* YScInN3 (Imm2): SevenNet-l3i5 (machine-learned potential) lowest optical phonon frequency at Γ (imaginary shown as negative) 123.0 cm-1
* CdZn3S3Se (P3m1), neutral Zn vacancy (next to 4 S), under +3% of biaxial strain in the (0001) plane (on the ordered crystal's own axes), 32-atom cell: PBEsol mean radial displacement of the defect's first coordination shell (positive outward) 0.020 Å, largest atomic shift in the host crystal 0.261 Å
* malayaite (SnCaSiO₅), substitutional Ge impurity at the Si site, 1/4 substitution: WC (remark: doubtful: it includes the strain energy of another functional's geometry) substitutional energy 3.60 eV
* trigonal Si₃CSn₂ (P3m1): PBEsol a 3.857 Å, lattice parameter c 9.638 Å
* (010)-oriented orthorhombic CuMg₂ surface (Fddd), film thickness 6.7 Å: r2SCAN vacuum work function 3.76 eV
* hexagonal Cu₄SeTe₃ (P-6m2), substitutional As impurity at the Te site (site 1 of 2), 1/12 substitution: PBE (remark: doubtful: it includes the strain energy of another functional's geometry) substitutional energy 0.11 eV
* tetragonal ZnP₂: HSE06@PBE calculated electronic band gap 2.12 eV [observed: band gap 2.18 eV (single crystal, 293 K)]
* CdSnS3 (R-3): PBE effective mass of electrons 0.07 m0